| compound | space group | system | lab value | functional | remark | result |
|---|---|---|---|---|---|---|
| cobalt nickel silicide Co3NiSi4 | R3 | in the Co3PtSi4 lattice | - | optB88-vdW | - | density of states within about 0.2 eV of the Fermi energy 0.414 states/eV per atom |
| rammelsbergite (nickel diarsenide) | - | +0.8% (001) biaxial strain | - | PET-MAD-S 1.6 (machine-learned potential) | - | energy difference ΔE with respect to the unstrained lattice 1.297 meV atom⁻¹; half-trace of the in-plane stress tensor (compression negative) 1.573 GPa |
| Cu3TeS3Cl | R3m | +1% (11-20) biaxial strain | unstrained Cu3TeS3Cl (R3m): highest zone-centre phonon 359 cm⁻¹ (powder, Raman) | r²SCAN | without LO-TO splitting | highest Γ-point phonon frequency 351 cm⁻¹ |
| vacancy-ordered double perovskite cesium hexachlorostannate(IV) | Fm-3m | uniaxial strain ε = +2.4% along [001] | unstrained Cs2SnCl6 (Fm-3m): optical gap 4.66 eV (diffuse reflectance) | HSE06@PBE | - | calculated energy gap 3.94 eV |
| TiNb3CN3 | P4/mmm | +2% biaxial strain in the (001) plane, other dimensions held | - | PBEsol | - | half-trace of the in-plane stress tensor (compression negative) 13.69 GPa |
| nickel tungsten antimonide Ni2WSb | Fm-3m | - | - | WC | - | density of states within about 0.2 eV of the Fermi energy 1.323 states/eV per atom; average Fermi velocity 2.482 10⁵ m/s; maximum site-projected spin moment 0.002 Bohr magnetons |
| Sr-Ca-Bi compound SrCaBi | I4/mmm | - | - | SevenNet-0 (machine-learned potential) | - | bulk elastic modulus 24 GPa |
| bennesherite (FeBa2Si2O7) | - | - | saturation moment per atom 0.3217 μB (tetragonal melilite, single crystal, 0.6 K, pulsed-field magnetization) | r²SCAN | - | magnetic moment 0.00 μB per atom |
| β-V2N | P-31m | - | - | GFN1-xTB (tight binding) | - | volume 10.4 Å^3/atom |
| GeSi3O8 | P3 | uniaxial strain ε = -1.6% along [0001] | - | PBEsol | - | effective mass of electrons 0.63 m_e |
| cubic trilithium antimonide | - | - | - | r²SCAN | without LO-TO splitting | highest Γ-point phonon frequency 345 cm⁻¹ |
| Ru-Pt-Ni-Al compound RuPtNiAl3 | P4mm | - | - | MACE-MPA-0 (machine-learned potential) | - | volume 13.4 Å^3/atom |